First-principles data

AgAuGeO2 (C2/c) / DD-RSH-CAM / computed band gap E_g: 2.1 eV
Ba2HFI2 (P-4m2), 1 + 1 superlattice / r²SCAN / computed band gap E_g: 4.1 eV
Ti4GaCuZn6 (P2/m), 1 + 1 superlattice / PBEsol+SOC / computed band gap E_g: 0.0 eV
SnSeS (P3m1), 2 + 2 superlattice / LDA (VWN) / computed band gap E_g: 0.7 eV [observed: SnSeS (alloy, P-3m1): band gap 1.59 eV (nanostructure, diffuse reflectance)]
TiPtSi (Pnma) / HSE06 / computed band gap E_g: 0.0 eV
ScSe2 (P4/nmm) / PBEsol / computed band gap E_g: 0.0 eV
ZrS2 (Fm-3m) / LDA+SOC / computed band gap E_g: 0.0 eV [observed: ZrS2 (C6, P-3m1): band gap 1.68 eV (indirect)]
CdSbP (R3m) / r²SCAN / computed band gap E_g: 0.0 eV
W4Cr (R-3m) / OFR2 / computed band gap E_g: 0.0 eV
NiPtAu2Ag4 (Pc), 2 + 2 superlattice / r²SCAN / computed band gap E_g: 0.0 eV
GeSi3 (I-42d) / revPBE0 / computed band gap E_g: 1.8 eV
ZrGeO4 (Cmmm) / revPBE0 / computed band gap E_g: 3.9 eV
BaSrOTe (Pma2), 2 + 2 superlattice / DSH / computed band gap E_g: 3.3 eV
IrSnSe (P21/c) / r2SCAN+SOC / computed band gap E_g: 0.5 eV
In2SeS (P4/mmm), 1 + 1 superlattice / HSE12s / computed band gap E_g: 0.0 eV
Co2NiPdSi4 (P1), 2 + 2 superlattice / r²SCAN / computed band gap E_g: 0.0 eV